* orthorhombic LiCoPO4 in Imma, #74: r²SCAN+U average volume per atom 9.1 Å³ per atom; vs expt.: LiCoPO4 (Pnma): volume = 10.09 Å³/atom (298 K, diffraction)
* triclinic Rb13Fe4O17 in P1, #1: r²SCAN+U average volume per atom 20.5 Å³ per atom